Calculated properties

[PET-OMat-S (machine-learned potential)] WPtSi in F-43m: E_f = 0.28 eV/atom
[SCAN] α-CsHF2 in I4/mcm: electron effective mass m* = 0.51 m₀
[WC] ordered Si0.5Ge0.5 in No. 187, (10-10)-plane biaxial strain: -1.2% (remark: doubtful: the gap is so narrow that the bands may be crossed or inverted): calculated electronic band gap = 0.11 eV [measured: Si0.5Ge0.5 (alloy, amorphous): optical gap 1.45 eV (film, hydrogenated a-Si,Ge:H, about 50 at.% Ge, glow discharge, Tauc plot)]
[DFT (PBEsol)] fcc Ca in Fm-3m, -4.5% biaxial strain in the (001) plane (remark: doubtful): 300 K lattice-scattering resistivity in the basal plane = 13.68 micro-ohm cm, c-axis resistivity due to electron-phonon scattering at 300 K = 13.21 micro-ohm cm, EPC constant λ = 0.170, electronic mean free path ℓ at 300 K = 14.01 nm [measured: unstrained Ca (Fm-3m): resistivity 3.6 μΩ cm (273 K), resistivity 3.42 μΩ cm (under normal conditions)]
[DFT (PBEsol)] wurtzite InN in P63mc, -1.2% biaxial strain in the (0001) plane: Debye temperature from elastic constants = 371.9 K [measured: unstrained InN (wurtzite, P63mc): Debye temperature 660 K (calorimetric, calorimetry)]
[rev-vdW-DF2] α-Ta: density of electronic states g(E) within roughly 0.4 eV on either side of the Fermi level = 1.362 states/eV per atom
[DFT (PBEsol)] ordered Sc0.5Al0.5N in No. 156 (remark: without LO-TO splitting): highest Γ-point phonon frequency = 660 1/cm
[LDA (VWN)] AgZr2 in No. 139, +1.5% biaxial strain in (001), no Poisson relaxation: density of electronic states g(E) within roughly 0.2 eV on either side of the Fermi level = 0.617 states/eV per atom, average band velocity magnitude at E_F = 4.092 10⁵ m/s
[DFT (PBEsol)] CMo2NTa2 in No. 119: ρ(300 K) = 28.0 micro-ohm cm
[PET-OMAD-S (machine-learned potential)] B6O in R-3m, -3% biaxial strain in the (0001) plane: Tr(κ_L)/3 at 300 K = 235.1 W/m·K, κ_ph(300 K) perpendicular to the c axis = 254.3 W/m·K, lattice thermal conductivity in the c direction at 300 K = 196.7 W/m·K, average lattice thermal conductivity of the isotopically pure crystal at 300 K = 278.3 W/m·K
[DFT (PBEsol)] half-Heusler AsCoTi: electron effective mass m* = 2.71 m₀
[WC] AlCu in No. 166: volume = 13.4 Å³/atom [measured: AlCu (C2/m): volume 14.03 Å³/atom (diffraction)]
[DFT (r2SCAN)] Al3Ir in No. 194: E_f = -0.75 eV/atom
[GFN1-xTB (tight binding)] cubic BP, +2.4% strain applied along the [001] axis: volume = 12.1 Å³/atom [measured: unstrained BP (F-43m): volume 11.77 Å³/atom (diffraction)]
[DFT (r2SCAN)] beta-LiAl in Fd-3m, +2% biaxial strain in the (001) plane, other dimensions held: density of electronic states g(E) within roughly 0.2 eV on either side of the Fermi level = 0.137 states/eV per atom, direction-averaged ω_p = 2.547 eV, Drude plasma frequency for light polarized in the basal plane = 2.687 eV, intraband plasma energy for polarisation parallel to the c axis = 2.242 eV, product of resistivity and electron mean free path, averaged over directions = 45.10 10⁻¹⁶ Ω m², resistivity–mean free path product in the basal plane = 41.17 10⁻¹⁶ Ω m²
[GFN1-xTB (tight binding)] CaF2-type NiSi2, [001]–[110] shear strain: +1.5%: energy difference ΔE with respect to the unstrained lattice = 0.251 meV per atom, stress in shear = 0.301 GPa
[SevenNet-l3i5 (machine-learned potential)] D022-TiGa3 in I4/mmm: volume = 15.9 Å³/atom [measured: volume 15.75 Å³/atom (diffraction)]
[DFT (PBEsol)] GaN2Y in No. 122: a = 5.457 Å, lattice parameter c = 6.983 Å, crystal density = 5.962 g cm⁻³, avg. NN distance r_NN = 2.044 Å
[PBE0@PBE] cubic Na2S, (110)-plane biaxial strain: +1.5%: calculated lowest direct bandgap = 4.085 eV
[DFT (LDA)] Cu2Mg in No. 227 (remark: doubtful: it includes the strain energy of another functional's geometry): E_f = -0.13 eV/atom [measured: formation enthalpy -38.09 kJ/mol (calorimetry)]
[DFT (PBEsol)] Ni2TlS2 in I4/mmm: a = 3.718 Å, lattice parameter c = 12.54 Å, crystal density = 7.392 g cm⁻³, avg. NN distance r_NN = 2.426 Å [measured: a = 3.79, c = 12.77 Å (ThCr2Si2-type tetragonal, 300 K, powder XRD)]
[PET-OMat-S (machine-learned potential)] ordered Nb0.5Ta0.5W in No. 123: B_0 = 231 GPa
[DFT (PBEsol)] β-N3Na, +3% axial strain along [11-20] at fixed cross-section: directionally averaged hole effective mass (harmonic mean) = 2.305 m₀, energy difference ΔE with respect to the unstrained lattice = 1.053 meV per atom, uniaxial stress (+ tensile, − compressive) = 0.978 GPa
[DFT (PBEsol)] ordered In0.5Al0.5P in No. 156 (remark: without LO-TO splitting): highest Γ-point phonon frequency = 411 1/cm
[DFT (PBEsol)] ordered Al0.75In0.25N in No. 8: speed of sound (longitudinal, polycrystalline) = 8.271 km/s, polycrystalline shear wave velocity = 4.587 km/s, Debye temperature from elastic constants = 671.3 K
[DFT (PBEsol)] OSn2 in No. 164: crystal density = 7.441 g cm⁻³, avg. NN distance r_NN = 2.478 Å, a = 3.208 Å, lattice parameter c = 6.347 Å, ⟨d_NN⟩ (Sn site, 3-fold coordination) = 2.478 Å
[DFT (PBEsol)] Mo3Nb in No. 10: crystal density = 10.01 g cm⁻³, avg. NN distance r_NN = 2.728 Å, a = 2.739 Å, b = 4.471 Å, lattice parameter c = 5.239 Å, angle β between the conventional lattice vectors a and c = 100.0 °
[DFT (PBE)] NbMo in Pm-3m (remark: doubtful): average band velocity magnitude at E_F = 8.307 10⁵ m/s
[DFT (PBEsol)] Al2GaN3 in No. 164: crystal density = 5.296 g cm⁻³, avg. NN distance r_NN = 2.042 Å, a = 2.903 Å, lattice parameter c = 7.116 Å, ⟨d_NN⟩ (Al site, 6-fold coordination) = 2.036 Å
[DFT (PBEsol)] CCaN2 in No. 166 (remark: without LO-TO splitting): highest Γ-point phonon frequency = 2085 1/cm [measured: highest zone-centre phonon 2031 cm⁻¹ (powder, IR absorption)]
[WC] AgZn2 in No. 140: calculated electronic band gap = 0.00 eV
[DFT (PBEsol)] AlIn2N3 in No. 164: Voigt–Reuss–Hill shear modulus = 117.1 GPa, Young's modulus (Voigt–Reuss–Hill average) = 294.3 GPa, single-crystal elastic constant C11 = 365.7 GPa, single-crystal elastic constant C12 = 136.5 GPa, single-crystal elastic constant C13 = 96.94 GPa